Computed values

According to r²SCAN+rVV10, layered hexagonal (held flat) GaN with Sc on 16.7% of the cation sites, with the dopants confined to every second basal plane (stress-free, Ga40Sc8N48 cell) has an a lattice parameter of 3.383 Å and a lattice constant c of 4.585 Å. Measurements on Au2InSc (Fm-3m) find a = 6.692 Å (diffraction). At the RPBE level, L21 Au2InSc shows a unit-cell parameter a of 6.868 Å.